Calculated properties

compound & space group & case & expt. & theory & remark & result \\
\hline
Al2Se3 & Cc & - & volume = 24.63 Å³/atom (diffraction) & HSE06 & - & average volume per atom 25.5 Å³/atom \\
Ta2Ru2PtCo3 & C2/m & - & - & PET-OMat-S (machine-learned potential) & - & Hill shear modulus 124.1 GPa; aggregate Young's modulus Y (VRH) 317.2 GPa; Voigt-Reuss-Hill Poisson ratio ν$_{VRH}$ 0.278; longitudinal sound velocity v$_{l}$ (polycrystalline) 5.344 km s⁻¹; v$_{t}$ (polycrystal) 2.965 km s⁻¹; Debye characteristic temperature from elastic data 410.3 K \\
Ca$_{6}$S$_{5}$Se & C2/m, #12 & -2% uniaxial strain along [100] & - & GW (G0W0@PBEsol) & - & calculated band gap E$_{g}$ 3.80 eV \\
TaNbGaB & Cm, #8 & - & - & WC & - & D(E) averaged from about 0.4 eV below to about 0.4 eV above E$_{F}$ 0.352 states/eV per atom \\
SrMgLa$_{2}$ & Fm$\bar{3}$m, #225 & - & - & r²SCAN+SOC & - & ΔE$_{f}$ 0.09 eV atom⁻¹ \\
BaWP$_{3}$ & C2/m, #12 & - & - & optB86b-vdW & - & D(E) averaged from about 0.2 eV below to about 0.2 eV above E$_{F}$ 0.373 states/eV per atom \\
AsSeCl & P3m1, #156 & at 2 GPa & - & HSE06+D3 & without LO-TO splitting & highest phonon wavenumber at q = 0 (without LO–TO splitting) 297 cm^-1 \\
Ca$_{2}$HfSe$_{4}$ & I4/mmm, #139 & - & - & PBEsol & without LO-TO splitting & highest phonon wavenumber at q = 0 (without LO–TO splitting) 269 cm^-1 \\
RhPtAl2 & Cmmm & on the lattice of RhNiAl2 & - & optPBE-vdW & without LO-TO splitting & highest phonon wavenumber at q = 0 (without LO–TO splitting) 354 cm^-1 \\
Hf2Al & I4/mcm & - & density = 10.283 g/cm³ (X-ray), a = 6.776, c = 5.372 Å & r²SCAN & - & D$_{calc}$ 10.50 g/cm^3; mean NN distance 2.806 Å; cell length a 6.808 Å; c lattice constant 5.238 Å; average Al-site bond length (10 nearest neighbors) 2.844 Å \\
Al$_{5}$As$_{3}$Se$_{3}$ & Pmm2, #25 & - & - & LDA & - & direction-averaged hole mass m$_{h}$ (harmonic mean) 0.797 m0 \\
ordered Mg$_{0.75}$Hg$_{0.25}$O & Imm2, #44 & - & - & PBEsol & - & ΔE$_{f}$ -2.04 eV atom⁻¹ \\
Be$_{3}$N$_{2}$ & P6$_{3}$/mmc, #194 & - & Be3N2 (Ia-3): band gap = 3.8 eV (film, ellipsometry) & LDA & - & calculated band gap E$_{g}$ 3.32 eV \\
ZrAg$_{3}$ & P6$_{3}$/mmc, #194 & - & - & HSE06 & - & calculated band gap E$_{g}$ 0.00 eV \\
ordered Mg$_{0.4}$Zn$_{0.6}$S$_{0.2}$Se$_{0.8}$ & R3m, #160 & +0.8% biaxial strain in the (10-10) plane & - & PBE0 & - & calculated band gap E$_{g}$ 3.21 eV \\
Rb$_{2}$AuH$_{5}$ & I4mm, #107 & +2.4% biaxial strain in the (001) plane & - & PBEsol & - & elastic strain energy 1.472 meV per atom; mean in-plane stress σ$_{∥}$ (positive = tensile) 0.501 GPa \\
ZrV$_{2}$CN$_{2}$ & Imm2, #44 & - & - & r²SCAN+rVV10 & - & ΔE$_{f}$ -1.17 eV atom⁻¹ \\
CuCd2GaTe4 & I-42m & - & - & optB88-vdW & - & ΔE$_{f}$ -0.32 eV atom⁻¹ \\
Al$_{3}$Ga$_{3}$P$_{4}$As$_{2}$ & P3m1, #156 & - & - & r²SCAN & without LO-TO splitting & highest phonon wavenumber at q = 0 (without LO–TO splitting) 461 cm^-1 \\
NbTi$_{3}$Sb$_{2}$P$_{2}$ & P3m1, #156 & - & - & r²SCAN & - & D$_{calc}$ 6.184 g/cm^3; mean NN distance 2.542 Å; cell length a 3.658 Å; c lattice constant 12.56 Å; average Nb-site bond length (3 nearest neighbors) 2.481 Å \\
TiSnTe4 & P3m1 & - & - & r²SCAN+D3(BJ) & - & D(E) averaged from about 0.2 eV below to about 0.2 eV above E$_{F}$ 0.428 states/eV per atom \\
BaAu$_{2}$O$_{2}$ & I4$_{1}$/amd, #141 & - & - & r²SCAN & - & average volume per atom 19.1 Å³/atom \\
Sc$_{6}$SbAs$_{3}$Se$_{2}$ & C2, #5 & - & - & HSE06 & - & D(E) averaged from about 0.4 eV below to about 0.4 eV above E$_{F}$ 0.287 states/eV per atom \\
InPb & P4/mmm, #123 & - & - & PBEsol & without LO-TO splitting & highest phonon wavenumber at q = 0 (without LO–TO splitting) 97 cm^-1 \\